Calculated properties

BLYP run on BaZnP2O7 (barium zinc diphosphate) (P-1) finished: lattice constant a = 5.501 Å, lattice constant b = 7.788 Å, lattice constant c = 7.740 Å, cell angle α = 102.88 degrees, cell angle β = 95.26 degrees, cell angle γ = 93.73 degrees
r²SCAN0 run on trirutile zinc tantalate finished: lattice constant a = 4.712 Å, lattice constant c = 9.161 Å
RPBE run on NaVSi2O6 pyroxene finished: lattice constant a = 9.885 Å, lattice constant b = 8.895 Å, lattice constant c = 5.408 Å, cell angle β = 106.76 degrees [lab value: a = 9.634, b = 8.741, c = 5.296 Å (on the paper's own axes)]
DFT (LDA) run on NbSe3 (niobium triselenide) (P21/m) finished: lattice constant a = 9.874 Å, lattice constant b = 3.431 Å, lattice constant c = 15.258 Å, cell angle β = 108.33 degrees
MS2 run on zincblende aluminum monophosphide (F-43m) finished: lattice constant a = 5.470 Å [lab value: a = 5.47 Å (zincblende, 298 K)]
BEEF-vdW run on rocksalt thorium nitride finished: lattice constant a = 5.186 Å [lab value: a = 5.159 Å (fcc)]
DFT (r2SCAN) run on hexagonal Pd2Ge finished: lattice constant a = 6.661 Å, lattice constant c = 3.529 Å [lab value: a = 6.712, c = 3.408 Å (Fe2P type)]
B3LYP run on Ca1 P2 Zn2 (P-3m1) finished: lattice constant a = 4.088 Å, lattice constant c = 6.925 Å [lab value: a = 4.038, c = 6.836 Å (trigonal P-3m1 Zintl phase, powder X-ray diffraction refinement)]